Computed values

Q: What does LDA give for wurtzite AlN alloyed with In at 33.3% of the cation sites ((0001) film, εxx = εyy = +3%, single SQS cell (Al32In16N48)) (remark: not checked against measurements)?
A: The a-axis length is 3.316 Å and the lattice parameter c is 5.089 Å.

Q: What does r²SCAN+rVV10 give for wurtzite GaN with Mg on 25% of the cation sites and W on 8.33% of the cation sites (stress-free, one quasi-random Ga32Mg12W4N48 cell) (remark: not checked against measurements)?
A: The a-axis length is 3.251 Å and the lattice parameter c is 5.213 Å.

Task: estimate the r²SCAN result for rock-salt Al0.67Sc0.33N with 6.25% Si substitution and 2.08% compensating cation vacancies (both per cation site) (zero stress, one Al28Sc16Si3N48 special quasirandom structure (SQS)) (remark: not checked against measurements).
Answer: a-axis length 4.211 Å

Q: What does PBEsol give for layered hexagonal phase of AlN containing zinc at 16.7% and vanadium at 8.33% of the cation sites, constrained to stay flat (zero stress, one Al36Zn8V4N48 special quasirandom structure (SQS)) (remark: not checked against measurements)?
A: The a-axis length is 3.318 Å and the lattice parameter c is 4.231 Å.

Q: What does r²SCAN give for NbNiP2 in Pnma (cell setting with b < a < c)?
A: The unit cell dimension a is 5.391 Å, the b is 3.340 Å and the c is 12.187 Å.
Measurements on it find a = 5.415, b = 3.348, c = 12.162 Å (diffraction, on the paper's own axes).

Q: What does PBEsol give for zinc blende Al0.75Sc0.25N with Ge on 6.25% of the cation sites and compensating vacancies on 2.08% of the cation sites (stress-free, one quasi-random Al32Sc12Ge3N48 cell) (remark: not checked against measurements)?
A: The a-axis length is 4.504 Å.

Task: estimate the r²SCAN result for polar Pca2₁ ZrO2 with cation-site fractions of 3.12% Al and 3.12% Ta (zero stress, one Zr30AlTaO64 special quasirandom structure (SQS)) (remark: not checked against measurements).
Answer: a-axis length 5.287 Å, lattice parameter b 5.054 Å and lattice parameter c 5.083 Å

Task: estimate the r²SCAN+rVV10 result for an anatase cell of 8 TiO2 units in which indium replaces 2 of the titanium atoms and fluorine replaces 2 of the oxygen atoms (minimum-energy configuration among those examined, no residual stress, sp. gr. P-421m, anatase parent-cell axes (a ≤ b)) (remark: not checked against measurements).
Answer: unit-cell dimension a 3.808 Å, b 3.808 Å, c 10.199 Å and V_cell/Z 36.98 Å3

Task: estimate the r²SCAN result for layered hexagonal (held flat) GaN with Sc on 25% of the cation sites, with the dopants filling adjacent basal planes in turn (stress-free, Ga36Sc12N48 cell).
Answer: a-axis length 3.455 Å and lattice parameter c 4.482 Å

Task: estimate the r²SCAN+rVV10 result for polar Pca2₁ HfO2 with cation-site fractions of 6.25% Mg and 12.5% Ta (zero stress, one Hf26Ta4Mg2O64 special quasirandom structure (SQS)) (remark: not checked against measurements).
Answer: a-axis length 5.219 Å, lattice parameter b 4.990 Å and lattice parameter c 5.027 Å

Q: What does LDA give for wurtzite GaN alloyed with Sc at 20.8% of the cation sites (zero stress, one Ga38Sc10N48 special quasirandom structure (SQS))?
A: The a-axis length is 3.222 Å and the lattice parameter c is 5.157 Å.

Q: What does HSE06 give for polar orthorhombic (Pca21) Hf0.5Zr0.5O2 with Lu on 12.5% of the cation sites and compensating vacancies on 3.12% of the O sites (stress-free, one quasi-random Hf14Zr14Lu4O62 cell) (remark: not checked against measurements)?
A: The a-axis length is 5.253 Å, the lattice parameter b is 5.075 Å and the lattice parameter c is 5.121 Å.

Q: What does HSE06 give for wurtzite GaN co-doped with Mg (6.25% of cation sites) and W (2.08% of cation sites) (zero stress, one Ga44Mg3WN48 special quasirandom structure (SQS)) (remark: not checked against measurements)?
A: The a-axis length is 3.203 Å and the lattice parameter c is 5.189 Å.

Q: What does r²SCAN give for La3Al in Pm-3m (remark: the lattice has imaginary phonons at 295 K in one or more functionals)?
A: The unit cell dimension a is 4.988 Å.
In the lab, La3Al (Pm-3m) shows a = 5.059 Å (single crystal, 300 K, single-crystal X-ray diffraction).

Task: estimate the r²SCAN+rVV10 result for planar-constrained hexagonal h-Al0.75Sc0.25N with 16.7% of the cations replaced by Y (zero stress, one Al28Sc12Y8N48 special quasirandom structure (SQS)) (remark: not checked against measurements).
Answer: a-axis length 3.509 Å and lattice parameter c 4.439 Å

Task: estimate the r²SCAN result for NbRh3 in P63/mmc.
Answer: unit cell dimension a 5.503 Å and c 4.409 Å

Task: estimate the r²SCAN result for wurtzite AlN co-doped with Ca (16.7% of cation sites) and Ti (16.7% of cation sites) ((0001) film, εxx = εyy = -2%, single SQS cell (Al32Ca8Ti8N48)) (remark: not checked against measurements).
Answer: a-axis length 3.189 Å and lattice parameter c 5.201 Å

Q: What does LDA give for wurtzite Al0.67Sc0.33N with La on 16.7% of the cation sites ((0001) film at 0% biaxial strain, one quasi-random Al24Sc16La8N48 cell) (remark: not checked against measurements)?
A: The a-axis length is 3.392 Å and the lattice parameter c is 5.079 Å.

Q: What does r²SCAN give for planar-constrained hexagonal h-GaN with 4.17% of the cations replaced by B (εxx = εyy = -1% referred to the wurtzite phase's (0001) plane, one SQS realization, Ga46B2N48) (remark: not checked against measurements)?
A: The a-axis length is 3.126 Å and the lattice parameter c is 5.362 Å.

Task: estimate the r²SCAN result for the fcc-Ag0.75Cu0.25 random alloy.
Answer: cell parameter a 3.992 Å, average Ag-Ag bond length 2.854 Å, average Ag-Cu bond length 2.794 Å and average Cu-Cu bond length 2.741 Å

Task: estimate the LDA result for wurtzite ZnO co-doped with Na (4.17% of cation sites) and Al (4.17% of cation sites) (zero stress, one Zn44Na2Al2O48 special quasirandom structure (SQS)) (remark: not checked against measurements).
Answer: a-axis length 3.192 Å and lattice parameter c 5.154 Å

Task: estimate the r²SCAN result for Ta2Se8I in I422 (remark: without dispersion, so weakly bound layers or chains may lie too far apart).
Answer: unit cell dimension a 9.733 Å and c 12.913 Å
In experiments on it, a = 9.532, c = 12.761 Å.

Q: What does HSE06 give for wurtzite AlN in which Be replaces 4.17% of the cations and O replaces 4.17% of the anions (zero stress, one Al46Be2N46O2 special quasirandom structure (SQS)) (remark: not checked against measurements)?
A: The a-axis length is 3.099 Å and the lattice parameter c is 4.945 Å.

Q: What does LDA give for wurtzite GaN co-doped with Zn (16.7% of cation sites) and Hf (16.7% of cation sites) ((0001) film, εxx = εyy = +2%, single SQS cell (Ga32Zn8Hf8N48)) (remark: not checked against measurements)?
A: The a-axis length is 3.294 Å and the lattice parameter c is 5.078 Å.

Q: What does r²SCAN+rVV10 give for wurtzite GaN co-doped with Ca (4.17% of cation sites) and Si (4.17% of cation sites) (zero stress, one Ga44Ca2Si2N48 special quasirandom structure (SQS)) (remark: not checked against measurements)?
A: The a-axis length is 3.189 Å and the lattice parameter c is 5.188 Å.

Q: What does r²SCAN give for cubic rhenium(VI) oxide in Pm-3m?
A: The unit cell dimension a is 3.746 Å.
As measured, it has a = 3.73 Å (ReO3 type).

Task: estimate the LDA result for the 4-formula-unit SrTiO3 perovskite supercell with 1 La substituted for Sr and 1 Al for Ti (lowest arrangement found, (110) film clamped to the lattice of SrRuO3, space group P1, pseudocubic axes a ≤ b) (remark: not checked against measurements; for one orientation of the dopants).
Answer: unit-cell dimension a 3.827 Å, b 3.828 Å, c 3.864 Å, V_cell/Z 56.60 Å3, avg. ∠M–X–M (X = anion linking MX₆ octahedra) 169.8 ° and max. cell-angle deviation from 90° 1.1 °

Task: estimate the HSE06 (as a correction to r²SCAN forces) result for c-boron nitride.
Answer: unit cell dimension a 3.597 Å
In experiments on BN (F-43m), a = 3.615 Å (zinc blende, high-pressure form).

Q: What does HSE06 give for Pca2₁ HfO2 with 6.25% Ce on the cation sites (zero stress, one Hf30Ce2O64 special quasirandom structure (SQS)) (remark: not checked against measurements)?
A: The a-axis length is 5.265 Å, the lattice parameter b is 5.060 Å and the lattice parameter c is 5.088 Å.

Q: What does PBEsol give for rutile TiO2 codoped with 2 La_Ti and 1 W_Ti per 8 f.u. (lowest-energy configuration in the search, zero-stress geometry, symmetry P1, a ≤ b along the parent rutile axes) (remark: not checked against measurements; the rutile cell is partly reconstructed)?
A: The unit-cell dimension a is 5.014 Å, the b is 5.064 Å, the c is 3.240 Å, the V_cell/Z is 39.64 Å3 and the max. cell-angle deviation from 90° is 11.7 °.

Task: estimate the r²SCAN+rVV10 result for anatase TiO2 co-doped with 1 Mg and 1 W on Ti sites per 8 formula units (minimum-energy configuration among those examined, no residual stress, sp. gr. P-42m, anatase parent-cell axes (a ≤ b)) (remark: not checked against measurements).
Answer: unit-cell dimension a 3.782 Å, b 3.782 Å, c 9.644 Å and V_cell/Z 34.49 Å3

Task: estimate the r²SCAN result for wurtzite Al0.75Sc0.25N in which Zn replaces 2.08% of the cations and O replaces 2.08% of the anions (zero stress, one Al35Sc12ZnN47O special quasirandom structure (SQS)) (remark: not checked against measurements).
Answer: a-axis length 3.222 Å and lattice parameter c 5.026 Å